AsCF₅N₂OSe₂ (P2₁/c, #14), on the lattice of CAsF5N2OS2 by HSE06+D3 → calculated energy band gap 3.3 eV
B₂GaLaO₆ (R3̄, #148) by AM05 → calculated energy band gap 4.4 eV
Li4HfS4 (I-42m) by DD-RSH-CAM → calculated energy band gap 5.0 eV
Pd-Au-Sn compound PdAu₆Sn (I4/mmm, #139) by vdW-DF-C09 → calculated energy band gap 0.0 eV
scandium aluminum gallium nitride (ScAl₆GaN₈) (P3m1, #156) by DD-r2SCANH → calculated energy band gap 4.6 eV
C₁₁H₁₅CuCl₂N₂O₂ (P1, #1), at 1 GPa by PBEsol+DMFT → calculated energy band gap 0.4 eV
Sn4Si7C (Pm), +2% biaxial strain in the (010) plane by MS-B86bl → calculated energy band gap 0.0 eV
CuF₆Ge (R3̄, #148) by PBEsol+DMFT → calculated energy band gap 6.5 eV
S₂Se₂Te₂W₃ (P3m1, #156), P3m1 order with 4% unlike pairs by evGW0@PBEsol → calculated energy band gap 0.8 eV
Cr-Ru-Ir compound CrRu₂Ir₆ (C2/m, #12), -0.8% biaxial strain in the (001) plane by LDA → calculated energy band gap 0.0 eV
BaSrRu2O6 (Imm2), +1.5% uniaxial strain along [001], other dimensions held by PBEsol+DMFT → calculated energy band gap 0.0 eV
gold copper tin telluride (Au₂CuSnTe₄) (I4̄2m, #121) by r2SCAN+SOC → calculated energy band gap 0.0 eV
AgAlInLiS₄ (I4̄, #82), +1.5% shear strain between [001] and [100] by HSE06 → calculated energy band gap 3.0 eV
titanium platinum germanide (TiPtGe) (P4/nmm, #129), +2.25% biaxial strain in the (001) plane by rMS-RPBEl → calculated energy band gap 0.0 eV
Ba-Mg-Au compound BaMg₂Au₂ (I4/mmm, #139), +1.5% uniaxial strain along [001], other dimensions held by r2SCAN → calculated energy band gap 0.0 eV
L21 Co₂MnSi, +2% biaxial strain in the (111) plane, other dimensions held by HSE06 → calculated energy band gap 0.0 eV [observed: unstrained Co2MnSi (full-Heusler, Fm-3m): band gap 0 eV (metallic, no gap)]
β-indium monoselenide, +1% biaxial strain in the (0001) plane by GW (G0W0@PBE) → calculated energy band gap 0.9 eV [observed: unstrained InSe (P63/mmc): band gap 1.34 eV (12 K, photoluminescence)]
Mn3Sn (P63/mmc), at 2 GPa by LDA → calculated energy band gap 0.0 eV
beryllium zinc sulfide (BeZn₄S₅) (R3m, #160) by HSE06 → calculated energy band gap 3.7 eV
C₂₈H₂₂O₂S₄ (P2₁/c, #14), at 4 GPa by HSE06+D3(BJ) → calculated energy band gap 1.5 eV
GeLa₄P₂Se (P2/m, #10) by HSE06 → calculated energy band gap 0.0 eV
La8Sb3As2S3 (C2/m) by HSEsol+SOC → calculated energy band gap 0.0 eV
AuCs₅O₂Se (P4/mmm, #123) by B1WC → calculated energy band gap 2.4 eV
BrI₂NbO (C2/m, #12), at 4 GPa by GW (G0W0@r2SCAN) → calculated energy band gap 1.8 eV